DFT results

| crystal | space group | system | measured | functional | remark | result |
|---|---|---|---|---|---|---|
| Ti2Ir2Co2ZnGa | P-4m2, no. 115 | Sc_{Ti} (site 2 of 2), substitution level 1/8 | - | r²SCAN | - | DOS near E_F (about ±0.4 eV) 0.358 states/eV per atom; spin polarization around the Fermi energy 40.64 %; net spin magnetisation per cell 3.821 μB; highest spin magnetic moment among all atomic sites 1.061 μB |
| Ag3BiSe4 | Pmn21 | As substituting for Se (site 1 of 3), 1 in 16 | - | HSE | - | DOS near E_F (about ±0.4 eV) 0.342 states/eV per atom |
| Ba4TeI4 | C2/m, no. 12 | (1 1 0) face, 9.2 Å slab | - | r²SCAN | - | mean NN distance 3.422 Å; film thickness (nucleus to nucleus) 8.348 Å; shortest interatomic distance d_min 3.370 Å |
| yttrium indium oxide YInO3 | P6_3cm, no. 185 | indium-site vanadium, substitution level 1/6 | - | vdW-DF-cx | - | net spin magnetisation per cell 1.938 μB; highest spin magnetic moment among all atomic sites 1.735 μB |
| CsKSiH6 | F-43m, no. 216 | - | - | GGA-PBEsol | without LO-TO splitting | maximum zone-center phonon frequency (no LO-TO splitting) 1742 cm⁻¹ |
| La5SiTe4 | I4/m | - | - | MACE-MPA-0 (machine-learned potential) | - | shear modulus (VRH average) 27.32 GPa; aggregate Young's modulus Y (VRH) 69.66 GPa; single-crystal elastic constant C11 110.6 GPa; single-crystal elastic constant C12 29.10 GPa; single-crystal elastic constant C13 13.24 GPa; single-crystal elastic constant C33 132.5 GPa |
| Sr2AlGeP | P2_1/m, no. 11 | (0 1 0) face, 16.9 Å slab | - | GGA-PBEsol | - | surface formation energy 0.85 J/m2 |
| chalcocyanite (CuSO4) | - | neutral Cu_{i}, 48-atom supercell, referenced to the pure elements | - | GGA-PBEsol | not the ground state | formation enthalpy 0.27 eV |
| intermetallic MgSc3Ni2 | P4/mmm, no. 123 | - | - | SevenNet-l3i5 (machine-learned potential) | - | frequency of the lowest Γ-point optical mode (negative values denote imaginary frequencies) 70.35 cm⁻¹ |
| indium aluminum arsenide In5AlAs6 | R3, no. 146 | - | - | PET-OMAD-S (machine-learned potential) | - | incompressibility 55 GPa |
| intermetallic LaYAl2 | P4/mmm, no. 123 | (1 1 0) face, 10.3 Å slab | - | GGA-PBEsol | - | surface formation energy 1.07 J/m2 |
| intermetallic Au4Ag3 | Immm, no. 71 | - | - | GGA-PBEsol | - | frequency of the lowest Γ-point optical mode (negative values denote imaginary frequencies) 36.32 cm⁻¹ |
| berndtite (SnS2) | P-3m1, no. 164 | Ge_{Sn}, substitution level 1/9 | - | r2SCAN+D3(BJ) | - | lattice parameter a 3.632 Å; unit-cell parameter c 5.959 Å; avg. dopant–NN distance (6 neighbors) 2.446 Å; atomic volume change ΔΩ/Ω_0 -1.381 % |
| hafnium platinum phosphide Hf6PtP2 | P-62m, no. 189 | (10-10) face, 6.3 Å slab | - | r²SCAN | - | surface formation energy 1.79 J/m2 |
| Zr2TiS3Se3 | R3 | - | - | HSE06+D3 | - | calculated energy band gap 0.94 eV |
| Sr4Zr4O11 | P1 | Y substituting for Zr (site 4 of 4), 1 in 8 | - | r2SCAN+rVV10 | - | net spin magnetisation per cell 1 μB; highest spin magnetic moment among all atomic sites 0.048 μB |
| cesium actinium telluride CsAcTe2 | R-3m, no. 166 | (11-20) face, 9.7 Å slab | - | PET-OMat-S (machine-learned potential) | - | surface formation energy 0.35 J/m2 |
| magnesium beryllium zinc telluride MgBeZn2Te4 | P3m1, no. 156 | Al_{Zn} (site 1 of 2), substitution level 1/8 | - | HSE | - | calculated width of the largest electronic gap close to E_F 2.117 eV; calculated energy separation between the highest filled and lowest empty states 0.000 eV |
| Ga3SiCN3 | Pm, no. 6 | - | - | MS-B86bl | - | E_f -0.37 eV per atom |
| intermetallic NiCuSn2 | P-3m1, no. 164 | (10-10) face, 13.9 Å slab | - | GGA-PBEsol | - | DOS near E_F (about ±0.2 eV) 0.484 states/eV per atom |
| wolframite-type MgMoO4 | - | Bi_{Mo}, substitution level 1/4 | undoped MgMoO4 (C2/m): band gap = 4.97 eV (single crystal, optical absorption edge) | MN15 | - | calculated width of the largest electronic gap close to E_F 2.530 eV; calculated energy separation between the highest filled and lowest empty states 0.000 eV; net spin magnetisation per cell 1 μB; highest spin magnetic moment among all atomic sites 0.364 μB |
| nickel vanadium selenide NiV2Se4 | C2/m, no. 12 | (0 1 0) face, 6.7 Å slab | - | HISS | doubtful: it includes the strain energy of another functional's geometry | surface formation energy 0.60 J/m2 |
| As3Se4 | R-3m, no. 166 | free-standing 2D crystal, number of layers: 2 | - | rVV10 | doubtful | DOS near E_F (about ±0.2 eV) 0.419 states/eV per atom |
| KLiCrO4 | I-4 | (100) surface, 5.5 Å film | - | HSE | - | calculated energy band gap 4.70 eV |